Simulation summary

r2SCAN predicts that CdPt2Al in P4/mmm has a D_calc of 14.00 g/cc, a mean nearest-neighbour (NN) spacing of 2.673 Å, an a-axis lattice constant of 2.913 Å, a lattice parameter c of 7.406 Å and a ⟨d⟩ from the Cd site to its 12 NNs of 2.945 Å.

vdW-DF-cx gives SrRhIrGe2 in I-4m2 ((110) plane strained biaxially by +1.5%) an atomic volume of 19.3 Å³/atom.

r2SCAN predicts that Sc2MnAuC in P4/mmm (remark: not the ground state; doubtful) has an atomic volume of 16.2 Å³/atom.

LDA predicts that MoTa2Se3Te3 in P3m1 has a ΔHf of -0.45 eV atom⁻¹.

HSE06+BSE gives RbScGaF7 in Amm2 (uniaxially strained by +2.4% along [001]) an electron–hole binding energy of the lowest direct excitonic state of 1.480 eV, a lowest dipole-allowed exciton energy of 5.569 eV and a 589 nm refractive index with excitonic contributions included of 1.592.

HSE06 predicts that Fr2KI3 in P-3m1 (P3m1 ordering, 17% unlike pairs) has a calculated bandgap energy of 4.43 eV.

HSE06 gives Au7Ni2 in P-31m (remark: doubtful: the average over energy may be far from the value at the Fermi level itself, and can even change the other way) a density of states N(E) averaged over approximately EF ± 0.2 eV of 0.380 states/eV per atom.

evGW0@PBEsol predicts that BaCaGeS4 in P21/m (uniaxially strained by -3% along [100]) has a calculated bandgap energy of 4.15 eV.

r2SCAN predicts that Au3SiTe4 in I-42m has a calculated bandgap energy of 0.00 eV.

Stillinger-Weber (force field) gives Cd7STe6 in I-4m2 an elastic stiffness constant C44 of 25.43 GPa, a Voigt-Reuss-Hill Poisson ratio ν_VRH of 0.292, a longitudinal sound velocity vl (polycrystalline) of 3.574 km s⁻¹, a polycrystalline shear wave velocity of 1.936 km s⁻¹ and a Debye temperature from elastic constants of 201.4 K.

PBEsol gives Mg3CdZnSeTe4 in Cm a modulus of rigidity (Hill average) of 14.12 GPa, an E_VRH of 37.95 GPa, a Voigt-Reuss-Hill Poisson ratio ν_VRH of 0.344, a longitudinal sound velocity vl (polycrystalline) of 3.629 km s⁻¹ and a polycrystalline shear wave velocity of 1.769 km s⁻¹.

MACE-MPA-0 (machine-learned potential) gives Cr4CoNiB4 in Pmmm ((100) plane strained biaxially by +2%) an atomic volume of 8.9 Å³/atom.

BEEF-vdW predicts that Zr6SiP2 in P-62m has a density of states N(E) averaged over approximately EF ± 0.2 eV of 0.332 states/eV per atom.

PBEsol+SOC predicts that KNdO2 in R-3m has a density of states N(E) averaged over approximately EF ± 0.2 eV of 1.149 states/eV per atom, a highest spin magnetic moment among all atomic sites of 2.804 μB and a largest absolute orbital contribution to an atom's magnetic moment of 1.957 μB.

EV93 predicts that Ti3Co2PtSi3 in Cm has a density of states N(E) averaged over approximately EF ± 0.2 eV of 0.695 states/eV per atom.

As measured, BaZrO3 (Pm-3m) has a band gap of 4.93 eV (powder, diffuse reflectance). DD-RSH-CAM gives BaZrO3 in R-3 a calculated bandgap energy of 7.05 eV.

MS-B86bl gives ReFe2Si3 in Cmmm (using the MnFe2Si3 cell parameters) a density of states N(E) averaged over approximately EF ± 0.2 eV of 0.491 states/eV per atom, a degree of spin polarisation around EF of -21.68 % and a highest spin magnetic moment among all atomic sites of 1.702 μB.

HSE06 predicts that MnIr2Ge in Fm-3m (remark: doubtful: it includes the strain energy of another functional's geometry) has a ΔHf of -0.45 eV atom⁻¹.

r2SCAN predicts that Y3GeN in Pm-3m has an atomic volume of 20.9 Å³/atom.

HSEsol predicts that IrCuAl2 in Cmme (-2.4% axial strain along [010] at fixed cross-section) has a calculated bandgap energy of 0.00 eV.

PBEsol predicts that InAl2GaP3As in Pm (remark: doubtful) has a CBM effective mass of 0.17 m₀.

MGGAC predicts that Ca2Al2O5 in Ima2 has a calculated bandgap energy of 4.63 eV.

TASK gives C6H8O4 in P1 (at 4 GPa) (remark: doubtful: the cell's symmetry or starting geometry may have kept it from a lower structure) a calculated lowest direct band-gap energy E_dir of 3.979 eV.

rSCAN predicts that SrBiFeNbO6 in R3 ((0001) plane strained biaxially by -0.75%) has a magnetic moment per atom of 0.40 Bohr magnetons per atom.